First-principles data

Calculations on TmEuAu8B2 (P6/mmm) with PBE+U yield a lattice constant a of 5.842 Å and a unit cell dimension c of 7.573 Å. With DFT-PBEsol, we obtain for W3Mo4 (R3m) (-0.75% [0001] uniaxial strain) a lattice constant a of 4.452 Å, a unit cell dimension c of 18.92 Å, a density of 14.35 g/cm3, a mean distance to the closest neighbouring atom of 2.701 Å, a shortest W–neighbor distance in the first coordination shell of 2.699 Å and a maximum first-shell bond length around tungsten of 2.725 Å. Calculations on sibirskite (CaHBO3) (under biaxial strain of +1% in the (001) plane) with DFT-PBE yield a lattice constant a of 3.631 Å, a length of lattice vector b of 9.694 Å, a unit cell dimension c of 8.095 Å, a density of 2.504 g/cm3, a mean distance to the closest neighbouring atom of 1.423 Å and a shortest Ca–neighbor distance in the first coordination shell of 2.359 Å. As measured, CaHBO3 (P21/c) has a = 3.567 Å (X-ray diffraction, on the paper's own axes). Calculations on Li2H2SeO5 (P21) (-0.8% [001] uniaxial strain) with DFT-PBEsol yield a lattice constant a of 5.635 Å, a length of lattice vector b of 4.948 Å, a unit cell dimension c of 8.381 Å, a density of 2.595 g/cm3, a mean distance to the closest neighbouring atom of 1.514 Å and a shortest H–neighbor distance in the first coordination shell of 0.992 Å. When Li2H2SeO5 (P21) is measured, a = 5.586, b = 5.009, c = 8.435 Å (single crystal, 100 K, single-crystal X-ray diffraction, on the paper's own axes). When unstrained Li2H2SeO5 (P21) is measured, the density is 2.56 g/cm³ (298 K).